First-principles data

We ran r²SCAN on tetragonal Li10Pd2O7 (space group I-4m2, no. 119) and found that its energy of formation is -1.7 eV/atom.
We ran r2SCAN+U on LiNi4O5 (space group C2/m) and found that its volume is 9 Å³/atom.
When orthorhombic NaV2F5 (space group Imm2, no. 44) is calculated with r2SCAN+U, the volume is 16 Å³/atom.
We ran PBEsol on orthorhombic K2CoSe2 (space group Immm, no. 71) (remark: the magnetic order is undecided) and found that its largest atomic moment is 0.92 μB, its magnetisation is 0.09 T, its size of the spin polarisation at Fermi level is 100 % and its lead of parallel spins over the best other order is 0.0 meV per magnetic atom.
We ran r²SCAN on scheelite-type hafnium germanate and found that its energy of formation is -2.8 eV/atom.
When triclinic C4H6S4 (space group P-1, no. 2) is calculated with r2SCAN+D4, the volume is 13 Å³/atom.
We ran r2SCAN+rVV10 on YAg2BiSe4 (space group Imma) and found that its net moment is 0.0 μB/atom.
We ran r²SCAN on orthorhombic ScAuGa (space group Pnma, no. 62) and found that its net moment is 0.0 μB/atom.
When Mn5O8 (space group R-3) is calculated with r2SCAN+U, the volume is 11 Å³/atom. Experiment gives Mn5O8 (C2/m) a volume of 10.42 Å³/atom (diffraction).
When orthorhombic ZnMnF4 (space group Cmmm, no. 65) is calculated with r2SCAN+U, the volume is 12 Å³/atom.
We ran r2SCAN+rVV10 on vacancy-ordered double perovskite cesium hexachloroplatinate and found that its density is 4.29 g/cm³, its energy above competing phases is -194 meV/atom and its cohesive energy is 3.32 eV/atom. As measured, it has a density of 4.197 g/cm³.
When orthorhombic Bi2MoO6 (space group Fmm2, no. 42) is calculated with r²SCAN, the volume is 14 Å³/atom. In the lab, Bi2MoO6 (Pca21) shows a volume of 13.59 Å³/atom (diffraction).
When rhombohedral RbBiF6 (rubidium hexafluorobismuthate) (space group R-3, no. 148) is calculated with r²SCAN, the volume is 17 Å³/atom. Measurements on it find a volume of 16.93 Å³/atom (diffraction).
We ran r²SCAN on hP6-tungsten diboride and found that its energy of formation is -0.4 eV/atom.
We ran r²SCAN on GeTa2MoO10 (space group Cm) and found that its energy of formation is -2.5 eV/atom.
When Cr3V16O18F2 (space group P-1) is calculated with r2SCAN+U, the energy of formation is -2.1 eV/atom.
When TlYF6 (space group Amm2) is calculated with optB86b-vdW, the net moment is 0.0 μB/atom.
When rhombohedral YPt4Al4 (space group R-3m, no. 166) is calculated with r²SCAN, the volume is 18 Å³/atom.
We ran a study of an altermagnet's splitting in HSE06 (with r2SCAN+U's k-mesh correction) on tetragonal NaMnO2 (sodium manganese dioxide) (space group I4_1/amd, no. 141) (remark: from a coarse k-mesh) and found that its mean altermagnetic splitting in HSE06 is 0.081 eV.
We ran r2SCAN+U+rVV10 on Mn4AsBr5 (space group I41/a) and found that its computed least direct gap is 2.73 eV.
When CrCl2 (space group R-3) is calculated with r2SCAN+U, the largest atomic moment is 3.37 μB, the magnetisation is 0.00 T and the lead of parallel spins over the best other order is -53 meV per magnetic atom. Experimentally, CrCl2 (distorted rutile, Pnnm) has an ordered moment of 3.86 μB (for Cr).
When wurtzite-derived Mg2SbN3 is calculated with r²SCAN, the energy of formation is -0.5 eV/atom.
We ran r²SCAN on Ti3RhC2 (space group P63/mmc) and found that its density is 6.32 g/cm³, its energy above competing phases is 41 meV/atom, its cohesive energy is 6.68 eV/atom and its states at Fermi level is 0.31 per eV per atom.
We ran r²SCAN on orthorhombic CsRbS2 (space group Imm2, no. 44) and found that its energy of formation is -1.1 eV/atom.